First-principles data

## SnPtTe₄ (P2/m), neutral tin-on-platinum antisite, 24-atom cell, chemical potentials of the pure elements
optB88-vdW results
energy of formation: 0.72 eV

## Ga₃AlAs₄ (Pm), neutral aluminum-on-arsenic antisite (site 6 of 8), 32-site supercell
PBEsol results
average outward displacement of the defect's nearest neighbors: 0.070 angstrom
maximum change in position of a host atom: 0.127 angstrom

## alpha-GeSe (Pnma), sheet, 2 layers
LAK results
electron affinity (EA): 3.32 eV
measured: GeSe (Pnma): electron affinity 4.27 eV (ionisation energy less the band gap)

## W3Mo (Cmmm), (010) surface, 4.5 Å film
EAM (force field) results
γ_surf: 2.46 J/m2

## VCoSi (F-43m)
PET-OMat-S (machine-learned potential) results
bulk modulus: 190 GPa

## SnGe₂SiO₈ (C2/m), neutral vacancy on the oxygen sublattice (next to 2 Ge and 1 Si), 36-atom cell, chemical potentials of the pure elements
PBE results
remark: doubtful: it includes the strain energy of another functional's geometry
energy of formation: 3.93 eV

## Al₆As₃SbP₂ (Cm)
MACE-MPA-0+D3(BJ) (machine-learned potential) results
formation enthalpy: -0.41 eV per atom

## Mo₂CoS₄ (C2/m), (100) facet, slab thickness = 11.3 Å
PET-OMat-S (machine-learned potential) results
γ_surf: 2.31 J/m2

## Al5PAs3Sb (Cm)
PBEsol results
remark: without LO-TO splitting
maximum zone-center phonon frequency (no LO-TO splitting): 417 cm-1

## Ti₇NbN₈ (C2/m), neutral vacancy on the nitrogen sublattice (site 4 of 4), 32-atom cell, chemical potentials of the pure elements
PBEsol results
energy of formation: 2.39 eV

## BaPI (Cc), (010) facet, slab thickness = 12.7 Å
PBE results
remark: doubtful: the cells may differ in a second way, such as a distortion that only some of them made, so their differences needn't come from the stated change
electron affinity (EA): 3.89 eV

## GeSiCSn (R3m), antimony-on-germanium substitution (3-fold site), 1-in-8 replacement
PBE results
unit cell dimension a: 3.787 angstrom
cell parameter along the c axis: 37.87 angstrom
average nearest-neighbor distance at the 3-coordinate dopant site: 2.553 angstrom
volume change per atom: 3.006 %